Calculated properties

| Compound | Space group | System | experiment | Method | Remark | Result |
|---|---|---|---|---|---|---|
| monoclinic indium gallium aluminum arsenide (InGa2Al2As5) | Cm, #8 | neutral aluminum vacancy (site 1 of 2), 30-atom host supercell | - | DFT-HSE06 | - | calculated width of the largest electronic gap close to EF 0.502 eV; calculated energy of the lowest unoccupied state relative to the highest occupied state 0.000 eV; M_tot per cell 0.999 μB; largest on-site spin moment 0.148 μB |
| NbSSe | R3m | - | - | DFT-PBE | - | calculated bandgap energy 0.00 eV |
| (010) monoclinic intermetallic Ti2CoCu surface | P21/m, #11 | t_film = 7.5 Å | - | DFT (LDA) | - | electronic density of states near the Fermi level (within about 0.2 eV) 1.036 states/eV per atom |
| rhombohedral scandium indium oxide (ScInO3) | R-3, #148 | (0001) facet, t_film = 4.8 Å | - | DFT-PBE | - | mean nearest-neighbour distance 2.030 Å; slab thickness between the outermost nuclei 3.190 Å; shortest interatomic distance 2.011 Å |
| SiC | I-4m2 | neutral Si vacancy, under +1% of biaxial strain in the (001) plane, 32-atom cell | undoped SiC (hexagonal, P63mc): band gap = 2.99 eV (indirect) | RPBE | - | calculated width of the largest electronic gap close to EF 0.299 eV; calculated energy of the lowest unoccupied state relative to the highest occupied state 0.000 eV |
| CoNiGe2 | Pmn21 | - | - | DFT-PBE | - | electronic density of states near the Fermi level (within about 0.2 eV) 0.396 states/eV per atom |
| cubic magnesium zinc oxide (MgZn3O4) | P-43m, #215 | copper-on-zinc substitution, 1 in every 12 substituted | - | DFT-PBE | - | M_tot per cell 1 μB; largest on-site spin moment 0.574 μB |
| Ge4SSe3 | - | 2D sheet | - | HSE03 | - | calculated width of the largest electronic gap close to EF 1.316 eV; calculated energy of the lowest unoccupied state relative to the highest occupied state 1.316 eV |
| CsCl-type LiHg | Pm-3m | neutral Li vacancy, 32-atom cell | - | SCAN | - | electronic density of states near the Fermi level (within about 0.4 eV) 0.302 states/eV per atom |
| (010) monoclinic Ge5STe4 surface | Cm, #8 | t_film = 8.3 Å | - | HSE06@PBE | - | calculated minimum direct band gap 1.338 eV |
| monoclinic HfSSe | P2/m, #10 | - | - | PET-OMat-S+D3(BJ) (machine-learned potential) | - | mean atomic volume 23.0 Å³ per atom |
| (11-20) trigonal GaAlAsSb surface | P3m1, #156 | t_film = 4.2 Å | - | DFT (LDA) | - | IP 5.60 eV |
| rhombohedral indium aluminum gallium oxide (InAl2GaO6) | R3, #146 | - | - | MACE-MPA-0+D3(BJ) (machine-learned potential) | - | bulk modulus B0 207 GPa |
| In3Ga3Se2STe3 | - | 2D sheet | - | DFT-r2SCAN | - | ΔHf -0.47 eV atom⁻¹ |
| CoNiBr4 | P2/m | - | - | RPBE | - | largest on-site spin moment 2.415 μB |
| rhombohedral In2SeS | R3m, #160 | 2D sheet, layer number N = 1 | - | optB88-vdW | doubtful | EA 4.97 eV |
| rock-salt LiBr | Fm-3m, #225 | - | volume = 20.81 Å³/atom (diffraction) | DFT-r2SCAN | - | mean atomic volume 20.6 Å³ per atom |
| hexagonal titanium niobium nitride (TiNbN2) | P-6m2, #187 | (11-20) facet, t_film = 4.4 Å | - | DFT-PBEsol | - | electronic density of states near the Fermi level (within about 0.2 eV) 0.578 states/eV per atom |
| (0001) rhombohedral intermetallic Li3Al2 surface | R-3m, #166 | t_film = 14.1 Å | - | DFT-r2SCAN | - | work function Φ 4.26 eV |
| schafarzikite-type NiSb2O4 | - | neutral copper interstitial, 28-atom host supercell | - | PBE0 | not the ground state; doubtful: the moment doesn't fit the electron count, so bands are partly filled on this k-mesh | calculated width of the largest electronic gap close to EF 1.712 eV; calculated energy of the lowest unoccupied state relative to the highest occupied state 0.000 eV; M_tot per cell 8 μB; largest on-site spin moment 1.721 μB |
| rhombohedral magnesium zinc selenide (MgZnSe2) | R3m, #160 | (11-20) facet, t_film = 4.1 Å | - | HSE06@PBE | - | IP 6.81 eV |
| monoclinic intermetallic Cu2Al3 | C2/m, #12 | - | - | PBE+D3(BJ) | - | electronic density of states near the Fermi level (within about 0.2 eV) 0.308 states/eV per atom |
| α-PbF2 | - | bismuth-on-lead substitution, 1 in every 8 substituted | - | DFT-PBE | doubtful | M_tot per cell 0.092 μB; largest on-site spin moment 0.007 μB |
| Sn4TeS3Se4 | P3m1 | sheet, 2 layers | - | r2SCAN+D3(BJ) | - | electron effective mass 0.32 m₀ |
| triclinic CuC2N2S2 | P-1, #2 | 2D sheet, 2 ML | - | PBE+D3(BJ) | not the ground state | IP 5.84 eV |
| HfSe2 | - | sheet | - | DFT-PBE | - | lattice parameter a 3.767 Å; mean nearest-neighbour distance 2.685 Å; thickness excluding van der Waals radii 3.147 Å; average distance between Se and its 3 nearest neighbours 2.685 Å |
| orthorhombic platinum nickel germanide (PtNiGe2) | Pmn21, #31 | (100) facet, t_film = 3.6 Å | - | WC | - | work function Φ 4.89 eV |
| hexagonal titanium mercury lead carbide (Ti4HgPbC2) | P-6m2, #187 | (11-20) facet, t_film = 4.7 Å | - | DFT-PBEsol | - | electronic density of states near the Fermi level (within about 0.2 eV) 0.738 states/eV per atom |
| (010) monoclinic GeSi3C3Sn surface | Cm, #8 | t_film = 6.9 Å | - | DFT-PBEsol | - | mean nearest-neighbour distance 1.919 Å; slab thickness between the outermost nuclei 5.742 Å; shortest interatomic distance 1.800 Å |
| orthorhombic HgZnSeTe | Pmm2, #25 | arsenic-on-tellurium substitution, 1 in every 8 substituted | - | DFT (LDA) | doubtful: it includes the strain energy of another functional's geometry | substitutional energy 0.79 eV |
| orthorhombic tungsten manganese boride (WMn2B4) | Immm, #71 | (010) facet, t_film = 4.6 Å | - | DFT-PBE | - | net spin moment 0.55 μB/atom |
| intermetallic NiAl | - | (110) slab, ~12 Å thick | - | DFT-r2SCAN | - | work function Φ 4.86 eV |